Simulation summary

Formula	Space group	System	measured	Theory	Remark	Result
ZrHf<sub>4</sub>S<sub>9</sub>Se	P3m1, trigonal	neutral Hf interstitial, supercell of 60 atoms	-	DFT-PBEsol	-	calculated highest occupied to lowest unoccupied eigenvalue gap 0.000 eV
Sr2BiSbO6	R3	-	-	DFT-PBEsol	-	total (electronic + ionic) dielectric constant 17.9
Tl2CO3	C2/m	neutral Tl vacancy (4-fold site), 36-atom cell	-	DFT-PBEsol	-	M<sub>tot</sub> per cell 0.936 μ_B; largest on-site spin moment 0.122 μ_B
(100)-oriented Ir<sub>3</sub>MoTi<sub>4</sub> surface	I4/mmm, tetragonal	thickness t = 8.8 Å	-	hybrid DFT (HSE06)	-	calculated band gap E<sub>g</sub> 0.00 eV
Na<sub>2</sub>FrSbS<sub>4</sub>	I-42m, tetragonal	-	-	r²SCAN+rVV10	-	V/N 30.0 Å³/atom
CrB-type yttrium monosilicide	-	Ge replacing Si, on 1 of 16 sublattice sites	-	DFT (r2SCAN)	-	energy of substitution -0.12 eV
(001)-oriented pyroxene CoSrGe<sub>2</sub>O<sub>6</sub> surface	-	thickness t = 5.3 Å	-	DFT-PBEsol	doubtful: the result may have an error that comes from the set-up or the analysis	largest on-site spin moment 2.453 μ_B
Sn<sub>2</sub>GaSb	I-42d, tetragonal	Cd replacing Ga, on 1 of 8 sublattice sites	-	DFT (r2SCAN)	-	energy of substitution 0.71 eV
orthorhombic MgGeN2	Pna21	Cd substituting for Ge, 1 in 8	-	DFT (LDA)	doubtful: it includes the strain energy of another functional's geometry	energy of substitution 5.33 eV
(010)-oriented BiGa<sub>2</sub>In<sub>6</sub> surface	C2/m, monoclinic	thickness t = 4.7 Å	-	DFT-PBEsol	doubtful	N(E) within ~0.2 eV of E<sub>F</sub> 0.357 states/eV per atom
(110)-oriented Cd<sub>2</sub>SPo surface	I-42d, tetragonal	thickness t = 6.7 Å	-	MS0	-	electron affinity 3.89 eV
SnPbSe<sub>2</sub>	R-3m, rhombohedral	Br replacing Se (next to 6 Pb), on 1 of 16 sublattice sites	-	SCAN+rVV10	-	calculated highest occupied to lowest unoccupied eigenvalue gap 0.000 eV
NiCo<sub>5</sub>Fe<sub>6</sub>	-	film with its surfaces parallel to the (10-10) planes, ~10 Å thick ({211} of the parent cubic lattice), outermost Fe replaced by Ru	-	HSE12s	-	calculated band gap E<sub>g</sub> 0.00 eV
YLuSc2O6	R3	neutral Y vacancy, 40-atom cell, from the pure elements	-	hybrid DFT (HSE06)	-	E<sub>form</sub> 13.95 eV
WMo	P4/nmm	-	-	r²SCAN+SOC	-	N(E) within ~0.4 eV of E<sub>F</sub> 0.504 states/eV per atom
4H-tin disulfide	-	Pb replacing Sn, on 1 of 8 sublattice sites	undoped SnS2 (4-layer polytype, P63mc): band gap 2.22 eV (optical absorption)	hybrid DFT (HSE06)	-	calculated largest E<sub>g</sub> near the Fermi energy 1.191 eV; calculated highest occupied to lowest unoccupied eigenvalue gap 1.191 eV
cerium disilicide (CeSi<sub>2</sub>)	I4<sub>1</sub>/amd, tetragonal	(110) facet, thickness t = 8.6 Å	-	DFT (r2SCAN)	-	surface energy σ 1.00 J/m²
Ti2NiAu	P4mm	Cu substituting for Ni, 1 in 8	-	DFT (r2SCAN)	-	energy of substitution 0.13 eV
AlIn<sub>2</sub>Zr<sub>3</sub>	P4/mmm, tetragonal	-	-	DFT (LDA)	-	N(E) within ~0.2 eV of E<sub>F</sub> 0.768 states/eV per atom
(11-20)-oriented PbAgLa surface	P6<sub>3</sub>mc, hexagonal	thickness t = 9.7 Å	-	HISS+SOC	doubtful: it includes the strain energy of another functional's geometry	surface energy σ 1.03 J/m²
(100)-oriented Cu<sub>2</sub>NiRh surface	I-4m2, tetragonal	thickness t = 3.6 Å	-	DFT (LDA)	doubtful: it includes the strain energy of another functional's geometry	surface energy σ 2.52 J/m²
manganese hexafluorotitanate (MnTiF<sub>6</sub>)	Fm-3m, cubic	(001) facet, thickness t = 7.9 Å	-	r²SCAN+rVV10	-	surface energy σ 0.34 J/m²
Ru2AuAl3	P4/mmm	(110) surface, 10.9 Å film	-	DFT (r2SCAN)	-	mean nearest-neighbour distance 2.542 Å; film thickness t from the outermost nuclear positions 8.963 Å; minimum distance between any two atoms 2.447 Å
(10-10)-oriented Pd<sub>2</sub>YSi surface	P6<sub>3</sub>/mmc, hexagonal	thickness t = 3.7 Å	-	HISS	-	calculated band gap E<sub>g</sub> 0.00 eV